First-principles data

| Crystal | Space group | System | lab value | Functional | Volume [Å³ per atom] |
|---|---|---|---|---|---|
| RuRhCo2Al4 | Pmm2, No. 25 | - | - | PET-OMat-S (machine-learned potential) | 13 |
| GeC | P63/mmc, No. 194 | - | - | r²SCAN+D3(BJ) | 18 |
| In2CS | R3m, No. 160 | -2% (0001) biaxial strain | - | LDA | 20 |
| LaTaO4 | P2/c, No. 13 | under uniaxial strain of +0.5% in the [001] direction | unstrained LaTaO4 (Cmc21): volume 13.70 Å³/atom (diffraction) | PBEsol | 14 |